Computed values

ordered Ga0.5Al0.5N (No. 31), under biaxial strain of -4.5% in the (001) plane / DD-RSH-CAM / calculated smallest direct gap 5.069 eV
ordered Sn0.6Si0.3Ge0.1 (No. 160), -0.5% [11-20] uniaxial strain / MACE-MPA-0 (machine-learned potential) / lowest optical phonon at the zone centre (negative if imaginary) 25.70 cm⁻¹
PdPtNb2 (No. 139), in the unit cell of Nb2PtNi / HSE / calculated band gap 0.00 eV
wurtzite magnesium telluride / PBEsol+D3(BJ) / volume 32.2 Å³/atom; vs measured: volume 32.42 Å³/atom (diffraction)
NaLaRuH6 (F-43m), +6.75% shear strain between [001] and [110] / GGA-PBEsol / static dielectric constant 12.4
Ag2Hf (No. 129), under 7.5 GPa / TM / density of states within about 0.2 eV of the Fermi level 0.343 states/eV per atom
ReRb2CsO4 (No. 82) / OFR2 / hole mass (harmonic mean over directions) 3.527 m_e
MnP-type nickel monosilicide (No. 62), +0.75% [010] uniaxial strain / GGA-PBEsol / density of states within about 0.2 eV of the Fermi level 0.257 states/eV per atom / energy relative to the unstrained cell 0.249 meV/atom / uniaxial stress, positive in tension 0.992 GPa
ordered Cs0.5Rb0.5K2TeH (No. 139) / r²SCAN / mean electronic relative permittivity 3.624 / long-wavelength refractive index (mean over directions) 1.904 / birefringence (extraordinary less ordinary index) 0.004
Fe3Ru3Zr2HfSi3 (No. 44) / r2SCAN+rVV10 / formation energy -0.53 eV/atom
Al3In4Sb7 (No. 160) / PET-MAD-S 1.6 (machine-learned potential) / volume 32.5 Å³/atom
Mg3Sc4Zr (P4/mmm) / r²SCAN / calculated band gap 0.00 eV
CrCuTe4 (P2/m) / r2SCAN+rVV10 / net magnetic moment 0.48 μB/atom
Sr2H2BrI (No. 99) / PET-MAD-S 1.6+D3(BJ) (machine-learned potential) / bulk modulus 30 GPa
TlKH2Cl4 (No. 97) / r2SCAN+SOC / mean electron effective mass 0.89 m_e
Co3Ge (No. 221) / PET-OMat-S (machine-learned potential) / volume 11.4 Å³/atom